## Tl2Sn2S3 [I213]
r²SCAN+rVV10 results
heat of formation: -0.4 eV per atom

## LaMo₃N₅ [Pma2, no. 28]
r2SCAN results
heat of formation: -1.0 eV per atom

## delafossite CuTaN₂ [R-3m, no. 166], non-spin-polarized
r2SCAN results
heat of formation: -0.7 eV per atom

## CaMg(PO₄)F [C2/c, no. 15]
r2SCAN results
heat of formation: -3.2 eV per atom

## Cu₂NiWS₆ [P6₃/mmc, no. 194]
r²SCAN+rVV10 results
heat of formation: -0.4 eV per atom

## HfRuTaO7 [Pna21]
r²SCAN+rVV10 results
heat of formation: -2.6 eV per atom

## Sc2Fe3Si3 [Cmmm]
r2SCAN results
heat of formation: -0.5 eV per atom

## CrMnAsF [Pmmn]
r²SCAN+rVV10 results
heat of formation: -1.1 eV per atom

## BaSrY₂S₅ [Pnnm, no. 58]
r2SCAN results
heat of formation: -2.5 eV per atom

## InTi₃S₆ [P-31m, no. 162]
r2SCAN results
heat of formation: -1.4 eV per atom

## HfZr₄C₄ [P-1, no. 2]
r2SCAN results
heat of formation: -1.0 eV per atom

## Hf₃Nb₂Fe₅Sb₅ [Imm2, no. 44]
r2SCAN results
heat of formation: -0.3 eV per atom

## Hf₂Si₃Bi₂ [Pmmn, no. 59]
r²SCAN+rVV10 results
heat of formation: -0.3 eV per atom

## Fe₂BNS₂ [Pma2, no. 28]
PBEsol results
heat of formation: -0.7 eV per atom

## Y₄B [Cmcm, no. 63]
r2SCAN results
heat of formation: -0.2 eV per atom

## Sc₂V₃Sb₄ [P2₁/m, no. 11]
r²SCAN+rVV10 results
heat of formation: -0.6 eV per atom

## CaY₂CrFe₂C₆ [Amm2, no. 38]
r2SCAN results
heat of formation: -0.2 eV per atom

## Co2Ni6Cu2H5 [Cmmm]
r2SCAN results
heat of formation: 0.0 eV per atom

## PbW2O6 [C2/c], no spin
r2SCAN results
heat of formation: -2.0 eV per atom

## LaAl₄Si₃ [C2/m, no. 12]
r2SCAN results
heat of formation: -0.2 eV per atom

## Sc₃VC₄ [Immm, no. 71]
r2SCAN results
heat of formation: -0.6 eV per atom

## ZnPd2SiO5 [P2221]
r2SCAN results
heat of formation: -1.6 eV per atom

## Si₃N₄ [Imma, no. 74]
r2SCAN results
heat of formation: -1.1 eV per atom
expt.: Si3N4 (P63): formation enthalpy = -828 kJ/mol (powder, 298.15 K, fluorine combustion calorimetry)

## CdInTiF₆ [P1, no. 1]
r²SCAN+U results
heat of formation: -2.8 eV per atom

## GeTaSe₄ [P-6m2, no. 187]
r²SCAN+rVV10 results
heat of formation: -0.4 eV per atom

## BaAg4O3 [P-1]
r2SCAN results
heat of formation: -0.8 eV per atom

## YNiNbO₅ [C2/c, no. 15]
r²SCAN+U results
heat of formation: -2.9 eV per atom

## Ba₂ThZr₄N₈ [I4mm, no. 107]
r2SCAN results
heat of formation: -1.5 eV per atom

## Zn2Al2PN5 [Pna21]
r²SCAN+rVV10 results
heat of formation: -1.1 eV per atom

## Ag₂CuSbO₄ [Cm, no. 8]
r²SCAN+rVV10 results
heat of formation: -0.9 eV per atom

## Mn₄O₅(OH)₃ [P1, no. 1]
r²SCAN+U results
heat of formation: -1.7 eV per atom

## LaPdSb3 [Pbcm]
r²SCAN+rVV10 results
heat of formation: -0.8 eV per atom